## Sc2AlN3 [Immm, No. 71], +3% biaxial strain in the (001) plane
AM05 results
remark: doubtful
mean electron effective mass: 0.32 m_e

## Sb2STe2, two-dimensional (2D) nanosheet, -0.75% biaxial strain in its plane
r²SCAN+D3(BJ) results
remark: doubtful
electron affinity: 3.88 eV

## W2MoSi6 [C222, No. 21], +2.4% biaxial strain in the (100) plane
HSE03 results
calculated band gap: 0.23 eV

## NaLiTaNbO6 [R3]
DFT (PBEsol) results
volume: 11.3 Å³/atom

## PbCd5Se5Te [Cm, No. 8]
HSE06@PBE results
calculated smallest direct gap: 1.959 eV

## AgAsSe2 [R-3m, No. 166]
r2SCAN meta-GGA results
formation energy: -0.09 eV/atom
observed: AgAsSe2 (phase not stated): formation enthalpy -54.4 kJ/mol (298 K, EMF)

## ZnNSe3 [C2/m, No. 12], at 1.5 GPa
PBE+D3(BJ) results
lattice constant a: 5.868 Å
lattice constant b: 10.13 Å
lattice constant c: 6.670 Å
density: 5.598 g/cm³
mean distance to the nearest neighbour: 2.021 Å
shortest distance from Zn to its first shell of neighbours: 2.602 Å

## Sc3In3AlN7 [Cm, No. 8]
DFT (PBEsol) results
volume: 11.4 Å³/atom

## MgZn4S4Se [R3m, No. 160], +1.5% uniaxial strain along [1-100]
PET-MAD-S 1.6 (machine-learned potential) results
volume: 20.9 Å³/atom

## 1T-HfS2, +2.25% shear strain between [1-100] and [11-20]
DFT-LDA results
lowest optical phonon at the zone centre (negative if imaginary): 151.7 cm⁻¹

## MgCuO2 [Amm2, No. 38]
DFT (PBEsol) results
volume: 10.7 Å³/atom

## AgInS2 [R3m, No. 160]
DFT-LDA results
volume: 21.0 Å³/atom
observed: AgInS2 (R-3m): volume 19.76 Å³/atom (diffraction)

## cubic perovskite TlGeI3
TPSS results
volume: 39.7 Å³/atom

## CdZn7S6Te2 [P3m1, No. 156], +0.5% biaxial strain in the (11-20) plane
Stillinger-Weber (force field) results
volume: 22.9 Å³/atom

## RbCaInP2 [P-4m2, No. 115], +1.2% biaxial strain in the (001) plane
DFT (PBE) results
energy relative to the unstrained cell: 1.829 meV/atom
mean in-plane stress, positive in tension: 0.676 GPa

## BiSbSe3, two-dimensional (2D) nanosheet
DFT (PBEsol) results
ionization energy: 5.68 eV